Simulation summary

Task: estimate the PBEsol result for CrLiMg6O8 (P4/mmm) (remark: doubtful: the gap is so narrow that the bands may be crossed or inverted).
Answer: calculated band gap 0.04 eV

Q: What does PBEsol give for NiZr2 (I4/mcm) (at 3 GPa)?
A: The average volume per atom is 17.3 A^3/atom.
As measured, NiZr2 (I4/mcm) at ambient pressure has a volume of 18.47 Å³/atom (diffraction).

Q: What does PBE give for AsCa2Fe7P3 (Pmn21)?
A: The net magnetic moment μ is 0.59 μB/atom.

Q: What does SevenNet-0 (machine-learned potential) give for Ag2ZnGeS4 (I-42m) (remark: without LO-TO splitting)?
A: The highest phonon wavenumber at q = 0 (without LO–TO splitting) is 326 cm-1.

Q: What does revPBE give for AuNi7 (Fm-3m) (remark: doubtful)?
A: The net magnetic moment μ is 0.51 μB/atom.

Task: estimate the PBE result for copper pyroarsenate (Cu2As2O7) (C2) (remark: not the ground state).
Answer: E_form -0.90 eV atom⁻¹

Q: What does PBE give for fluorite calcium fluoride?
A: The K0 is 78 GPa.
When CaF2 (Fm-3m) is measured, the bulk modulus is 86.3 GPa (fluorite, 298 K, adiabatic).

Q: What does WC give for Bi3Sb (Cm) (+1.5% uniaxial strain along [100]) (remark: doubtful)?
A: The average DOS within approximately ±0.2 eV of the Fermi level is 0.100 states/eV per atom.

Q: What does PBEsol give for AlN4ScY2 (R-3m)?
A: The crystal density is 5.289 g/cm^3, the nearest-neighbor distance averaged over all atoms is 2.256 angstrom, the lattice parameter a is 3.251 angstrom, the lattice parameter c is 31.47 angstrom and the average distance from the Al site to its 6 nearest neighbors is 2.179 angstrom.

Task: estimate the PBE+U result for Mg2Cr2Nb2O9 (C2).
Answer: largest local magnetic moment (spin contribution) 3.680 Bohr magnetons

Q: What does r2SCAN give for GeMg2O6Sn (R3)?
A: The calculated band gap is 3.63 eV.

Task: estimate the LAK result for CHf2N (R-3m).
Answer: average DOS within approximately ±0.2 eV of the Fermi level 0.211 states/eV per atom and mean Fermi velocity ⟨vF⟩ 9.514 10⁵ m/s

Task: estimate the PBE result for Ga2IrPtSc4 (R-3m) (remark: doubtful: it includes the strain energy of another functional's geometry).
Answer: E_form -0.83 eV atom⁻¹

Task: estimate the PBEsol result for CaSO4 (F-43m) (at 3 GPa).
Answer: lattice parameter a 8.313 angstrom, crystal density 1.574 g/cm^3, nearest-neighbor distance averaged over all atoms 1.582 angstrom, shortest bond length from Ca to its first coordination sphere 2.127 angstrom, d_max from Ca to its first coordination shell 2.127 angstrom and relative volume variation -5.275 %
When CaSO4 (CaSO4 II (anhydrite), Cmcm) at ambient pressure is measured, the density is 2.96 g/cm³.

Task: estimate the SevenNet-0 (machine-learned potential) result for Al2GaInO6 (Cm) (-2% biaxial strain in the (010) plane).
Answer: minimum optical phonon frequency ω_min at the Γ point (imaginary modes negative) 90.73 cm-1

Q: What does PBE+D3(BJ) give for CdI2-type magnesium bromide (P-3m1) (-1% biaxial strain in the (0001) plane) (remark: without LO-TO splitting)?
A: The highest phonon wavenumber at q = 0 (without LO–TO splitting) is 311 cm-1.

Task: estimate the PBEsol result for L11 CuPt.
Answer: average volume per atom 13.4 A^3/atom

Task: estimate the PBEsol result for As3Ga5P2 (R3m).
Answer: average volume per atom 21.6 A^3/atom

Q: What does BLYP give for Co3Pd (C2/m)?
A: The E_form is 0.08 eV atom⁻¹.

Task: estimate the LDA result for lithium bismuthide (Li3Bi) (P63/mmc) (+1.6% uniaxial strain along [11-20]).
Answer: strain-induced change in total energy 1.021 meV/atom and uniaxial stress (+ tensile, − compressive) 1.088 GPa

Task: estimate the LDA result for bismuth antimonate (BiSbO4) (Cmmm) (-0.8% biaxial strain in the (001) plane).
Answer: me* 0.37 mₑ

Q: What does PBEsol give for Al3InP4 (P-43m) (+1% biaxial strain in the (001) plane, other dimensions held)?
A: The reciprocal of the direction-averaged inverse hole effective mass is 0.341 mₑ, the strain-induced change in total energy is 2.320 meV/atom and the mean biaxial stress (tension positive) is 1.732 GPa.

Task: estimate the PBE0 result for GeZrO4 (P-4m2).
Answer: calculated band gap 3.29 eV

Q: What does PBE+U give for layered perovskite potassium tetrafluoronickelate(II) (+1.5% shear strain between [100] and [001])?
A: The net magnetic moment μ is 0.00 μB/atom.